MoS3 (Imma) (-1% biaxial strain in the (001) plane) was studied in hybrid DFT (HSE06), where its density of electronic states g(E) within roughly 0.2 eV on either side of the Fermi level equals 0.558 states/eV per atom, its energy difference ΔE with respect to the unstrained lattice equals 2.324 meV per atom and its ⟨σ∥⟩ (tension positive) equals -1.839 GPa. Within hybrid DFT (HSE06), B20 PtAl (P213) (under uniaxial strain of +1.2% in the [111] direction) is found to have a density of electronic states g(E) within roughly 0.2 eV on either side of the Fermi level of 0.155 states/eV per atom, an energy difference ΔE with respect to the unstrained lattice of 1.398 meV per atom and a uniaxial stress (tension positive) of 2.615 GPa. Within hybrid DFT (HSE06), TaNbCo3Ag (R3m) is found to have a density of electronic states g(E) within roughly 0.2 eV on either side of the Fermi level of 0.341 states/eV per atom. Within HISS, W3NbC4 (P-6m2) is found to have a density of electronic states g(E) within roughly 0.2 eV on either side of the Fermi level of 0.227 states/eV per atom. Within AM05, intermetallic W3Cr5 (P4/mmm) (cell parameters taken from V3Cr5) is found to have a density of electronic states g(E) within roughly 0.2 eV on either side of the Fermi level of 0.570 states/eV per atom. Within BEEF-vdW, Hf2AlN3 (Immm) (on the lattice of Hf2ZrN3) is found to have a density of electronic states g(E) within roughly 0.2 eV on either side of the Fermi level of 0.290 states/eV per atom. hexagonal FeGe (P6/mmm) (-3% biaxial strain in the (10-10) plane) was studied in r²SCAN-L, where its density of electronic states g(E) within roughly 0.2 eV on either side of the Fermi level equals 0.782 states/eV per atom, its spin polarisation near the Fermi level equals -35.82 % and its largest atomic spin magnetic moment equals 1.598 μB. In experiments on unstrained FeGe (hexagonal, P6/mmm), the ordered moment is 1.67 μB (for Fe, 4.2 K). Within DFT-PBEsol, CrB-type niobium monoboride (Cmcm) ((001) plane strained biaxially by +1.6%, remaining dimensions unchanged) is found to have a density of electronic states g(E) within roughly 0.2 eV on either side of the Fermi level of 0.250 states/eV per atom, an avg. Fermi velocity vF of 5.799 10⁵ m/s, an energy difference ΔE with respect to the unstrained lattice of 11.57 meV per atom and a ⟨σ∥⟩ (tension positive) of 9.912 GPa. Rb2HgF5 (P4/mmm) (on the lattice of Cs2HgF5) was studied in DFT (r2SCAN), where its density of electronic states g(E) within roughly 0.2 eV on either side of the Fermi level equals 0.763 states/eV per atom. Within DFT (r2SCAN), delafossite PdCoO2 (under +3.6% shear between [11-20] and [1-100]) is found to have a density of electronic states g(E) within roughly 0.2 eV on either side of the Fermi level of 0.128 states/eV per atom, a free-carrier plasma energy averaged over all directions of 3.769 eV, a ρ × λ (directional average) of 23.26 10⁻¹⁶ Ω m², an energy difference ΔE with respect to the unstrained lattice of 3.962 meV per atom and a shear stress τ of 3.634 GPa. In experiments on unstrained PdCoO2 (R-3m), the plasma energy is 4.09 eV (single crystal, in the basal plane, Drude fit to the optical conductivity). YV2Ga2 (I4/mmm) (at 5 GPa) was studied in DFT (LDA), where its density of electronic states g(E) within roughly 0.2 eV on either side of the Fermi level equals 0.957 states/eV per atom. Hf3S4Te2 (P3m1) was studied in r²SCAN+D3(BJ), where its density of electronic states g(E) within roughly 0.2 eV on either side of the Fermi level equals 0.188 states/eV per atom. ScRu2P2 (I4/mmm) was studied in optB88-vdW, where its density of electronic states g(E) within roughly 0.2 eV on either side of the Fermi level equals 0.411 states/eV per atom. CaNi2B2 (C2/c) was studied in DFT (LDA), where its density of electronic states g(E) within roughly 0.2 eV on either side of the Fermi level equals 0.264 states/eV per atom. intermetallic Li2In (Cmcm) was studied in PBEsol+SOC, where its density of electronic states g(E) within roughly 0.2 eV on either side of the Fermi level equals 0.270 states/eV per atom. Ti2HfCN2 (Imm2) was studied in DFT-PBEsol, where its density of electronic states g(E) within roughly 0.2 eV on either side of the Fermi level equals 0.359 states/eV per atom, its Hill shear modulus equals 188.2 GPa, its Young's modulus (Voigt–Reuss–Hill average) equals 459.8 GPa, its free-carrier plasma energy averaged over all directions equals 6.215 eV, its ρ × λ (directional average) equals 8.548 10⁻¹⁶ Ω m² and its isotropic Poisson ratio (VRH) equals 0.221. Within hybrid DFT (HSE06), Ga3Al2N4Sb (R3m) (remark: doubtful) is found to have a density of electronic states g(E) within roughly 0.2 eV on either side of the Fermi level of 0.089 states/eV per atom. the lithium gold arsenide LiAuAs2 (C2/m) (cell parameters taken from LiAuP2) was studied in DFT-PBEsol, where its density of electronic states g(E) within roughly 0.2 eV on either side of the Fermi level equals 0.142 states/eV per atom and its avg. Fermi velocity vF equals 5.627 10⁵ m/s. Within hybrid DFT (HSE06), Nb6C3N (R3) is found to have a density of electronic states g(E) within roughly 0.2 eV on either side of the Fermi level of 0.435 states/eV per atom. A15 Zr3Sn was studied in DFT-PBEsol, where its density of electronic states g(E) within roughly 0.2 eV on either side of the Fermi level equals 1.380 states/eV per atom. Within OFR2, Ti4InC2P (P-6m2) is found to have a density of electronic states g(E) within roughly 0.2 eV on either side of the Fermi level of 0.497 states/eV per atom. Within DFT-PBEsol, Hf4InPC2 (P-6m2) is found to have a density of electronic states g(E) within roughly 0.2 eV on either side of the Fermi level of 0.389 states/eV per atom. Within DFT (r2SCAN), IrRh7 (Fm-3m) is found to have a density of electronic states g(E) within roughly 0.2 eV on either side of the Fermi level of 1.266 states/eV per atom. Re5Ga (Cmmm) (+1.5% biaxial strain in the (100) plane) was studied in DFT (r2SCAN), where its density of electronic states g(E) within roughly 0.2 eV on either side of the Fermi level equals 0.911 states/eV per atom, its energy difference ΔE with respect to the unstrained lattice equals 7.803 meV per atom and its ⟨σ∥⟩ (tension positive) equals 5.483 GPa.